| formula | symmetry | case | measured | functional | remark | result |
|---|---|---|---|---|---|---|
| K2S2O5 | P21/m | -2.25% biaxial strain in the (001) plane | - | r2SCAN | - | energy relative to the unstrained cell 3.410 meV/atom; mean in-plane stress, positive in tension -1.363 GPa |
| hexagonal Bi2PtZr6 | #189 | - | - | HSE06 | - | bulk modulus 119 GPa |
| triclinic ordered MgAl0.75Ga0.25AsO | #1 | - | - | PBEsol | - | mean electron mass 0.18 electron masses |
| orthorhombic AuTiB | #63 | - | - | r²SCAN+SOC | - | volume 12.5 Å³ per atom |
| tetragonal TaP | #109 | -2.4% uniaxial strain along [110] | unstrained TaP (I41md): band gap = 0 eV (metallic, no gap) | PBEsol | - | theoretical band gap 0.00 eV |
| Ca4Si2Se7S | Pm | +1.6% biaxial strain in the (100) plane, other dimensions held | - | PBEsol | - | lowest optical phonon at the zone centre (negative if imaginary) 18.86 cm⁻¹; mean electronic relative permittivity 6.136; long-wavelength refractive index (mean over directions) 2.477 |
| VCu | Pm-3m | - | - | RPA@PBEsol | doubtful: it includes the strain energy of another functional's geometry | energy of formation 0.23 eV per atom |
| AgScS2 | P3m1 | - | - | PET-OMAD-S (machine-learned potential) | - | volume 20.0 Å³ per atom |
| cubic Au4ZrMg3 | #229 | - | - | HISS+SOC | - | theoretical band gap 0.00 eV |
| SiSn | P-6m2 | -1% biaxial strain in the (0001) plane | - | r2SCAN | - | lattice constant a 4.190 Å; lattice constant c 7.016 Å; density 4.570 g/cm³; mean distance to the nearest neighbour 2.475 Å; shortest distance from Si to its first shell of neighbours 2.365 Å; longest distance from Si to its first shell of neighbours 2.584 Å |
| rhombohedral Ga3BP4 | #160 | - | - | HSE06 | - | energy of formation -0.31 eV per atom |
| orthorhombic Mo3Nb2Si | #65 | - | - | PBEsol | - | volume 15.5 Å³ per atom |
| orthorhombic Rh2LiSi | #71 | - | - | r2SCAN | - | density of states within about 0.4 eV of the Fermi level 0.233 states/eV per atom; highest zone-centre vibration of the computed cell 495.0 cm⁻¹ |
| ZnAlAsS | R3m | - | - | r2SCAN | - | hole mass (harmonic mean over directions) 0.305 m_e |
| monoclinic ZnCaBaCs2Se4 | #8 | +3% biaxial strain in the (010) plane | - | PET-OMAD-S (machine-learned potential) | - | volume 36.6 Å³ per atom |
| Cu2CdTiS4 | I-42m | -1.5% uniaxial strain along [100] | - | PBEsol | - | theoretical band gap 0.66 eV |
| orthorhombic Sb2SiO5 | #36 | - | - | PBEsol | - | static permittivity 41.8 |
| tetragonal WO3 | #113 | -1.5% biaxial strain in the (100) plane | unstrained WO3 (P21/c): smallest direct gap = 3.5 eV (direct optical gap, photoelectrochemical) | HSE06 | - | theoretical smallest direct gap 2.800 eV; energy relative to the unstrained cell 0.503 meV/atom; mean in-plane stress, positive in tension -1.129 GPa |
| monoclinic ordered Sr1.5Ca0.5Si0.5Ge0.5O4 | #5 | - | - | PBEsol | - | mean electronic relative permittivity 3.230; long-wavelength refractive index (mean over directions) 1.797 |
| hexagonal LuCaNaH6 | #174 | -1% biaxial strain in the (0001) plane | - | AK13 | - | mean electronic relative permittivity 3.385; long-wavelength refractive index (mean over directions) 1.840; birefringence (extraordinary less ordinary index) 0.069 |
| orthorhombic Al5NAs4 | #44 | on the lattice of Ga5NAs4 | - | PET-OMat-S (machine-learned potential) | without LO-TO splitting | top optical phonon 615 cm⁻¹ |
| orthorhombic Cu3Ni | #47 | - | - | MS-B86bl | - | energy of formation 0.03 eV per atom |
| triclinic HgAsAlSeTe3 | #1 | - | - | PET-OMAD-S (machine-learned potential) | without LO-TO splitting | top optical phonon 378 cm⁻¹ |
| In3AlPAs3 | Pmm2 | - | - | PET-MAD-S 1.6 (machine-learned potential) | without LO-TO splitting | top optical phonon 381 cm⁻¹ |
| tetragonal Au2Mg2Ba | #139 | - | - | PBEsol | without LO-TO splitting | top optical phonon 257 cm⁻¹ |
| CsMnSe2 | I-4m2 | - | - | r2SCAN | - | density of states within about 0.2 eV of the Fermi level 0.526 states/eV per atom; mean Fermi velocity 2.763 10⁵ m/s; spin polarisation near the Fermi level 100 %; largest spin moment on one atom 4.086 μB |
| Hf2NbN | Cmmm | - | - | MACE-MPA-0 (machine-learned potential) | - | volume 16.4 Å³ per atom |
| hexagonal AlAgSc | #187 | - | - | HSE06 | - | lowest optical phonon at the zone centre (negative if imaginary) 123.3 cm⁻¹ |
| rhombohedral ordered Zr0.25Ti0.75F2 | #160 | - | - | rVV10 | doubtful | mean electron mass 3.83 electron masses |
| orthorhombic AuPtIrMn | #47 | on the lattice of TiIrPtAu | - | PET-OMat-S (machine-learned potential) | without LO-TO splitting | top optical phonon 182 cm⁻¹ |
| hexagonal BiSeBr | #186 | +1.5% biaxial strain in the (0001) plane | - | PET-MAD-S 1.6+D3(BJ) (machine-learned potential) | - | lowest optical phonon at the zone centre (negative if imaginary) 20.06 cm⁻¹ |
| BaSi2 | P6/mmm | -3% biaxial strain in the (11-20) plane | - | rSCAN | - | density of states within about 0.2 eV of the Fermi level 0.533 states/eV per atom; mean Fermi velocity 5.829 10⁵ m/s |